Calculated properties

At the r2SCAN+D3(BJ)-ATM level, ordered Ge0.5Si2.5N4 (space group F-43m, #216) (under uniaxial strain of -1.6% in the [111] direction) shows an E_strain of 5.156 meV/atom and a σ_uniaxial (tensile > 0) of -12.30 GPa.

According to MS2, half-Heusler TiIrAs (space group F-43m) has a volume per atom of 16.9 Å^3/atom.

At the DFT-PBEsol level, NbRhCo3Ni (space group R3m) shows an incompressibility of 239 GPa.

According to RPA@PBEsol, B2 RhGa (space group Pm-3m) (remark: doubtful: it includes the strain energy of another functional's geometry) has a formation energy from the elements of -0.75 eV per atom. In the lab, it shows a formation enthalpy of -146 kJ/mol (give or take 0.024, by direct synthesis calorimetry).

According to vdW-DF-C09, platinum monoboride (space group I41/amd, #141) has a density of states within about 0.2 eV of the Fermi energy of 0.471 states/eV per atom.

At the DFT-PBEsol level, FeNaSe3 (space group R-3, #148) shows a computed electronic band gap of 0.00 eV.

According to DFT (LDA), AlGaIn2P4 (space group P3m1, #156) has a computed electronic band gap of 0.71 eV. In the lab, Al0.25Ga0.25In0.5P (alloy, F-43m) shows a band gap of 2.25 eV (disordered alloy, at direct-indirect crossover composition).

At the DFT (r2SCAN) level, IrRu (space group P4/nmm, #129) (at the lattice parameters of RuNi) shows a mean nearest-neighbour (NN) spacing of 2.541 Å and a mean distance between the iridium site and the 12 closest atoms of 2.588 Å.

At the DFT (r2SCAN) level, alpha-ThSi2-type lanthanum digermanide shows a ρλ along the c-axis of 15.27 10⁻¹⁶ Ω m².

According to DFT (r2SCAN), Cu3GaLa2O6 (space group C2/m, #12) has a volume per atom of 15.4 Å^3/atom.

At the DFT (r2SCAN) level, Ga3P2As (space group Pmm2, #25) shows a density ρ of 4.551 g/cm3, a mean nearest-neighbour (NN) spacing of 2.377 Å, a lattice parameter along the a axis of 3.906 Å, a cell parameter along the b axis of 11.72 Å, a c of 5.516 Å and a mean distance between the gallium site and the 4 closest atoms of 2.391 Å.

At the vdW-DF3-opt2 level, IrSrGe3 (space group I4mm, #107) shows a density of states within about 0.2 eV of the Fermi energy of 0.349 states/eV per atom.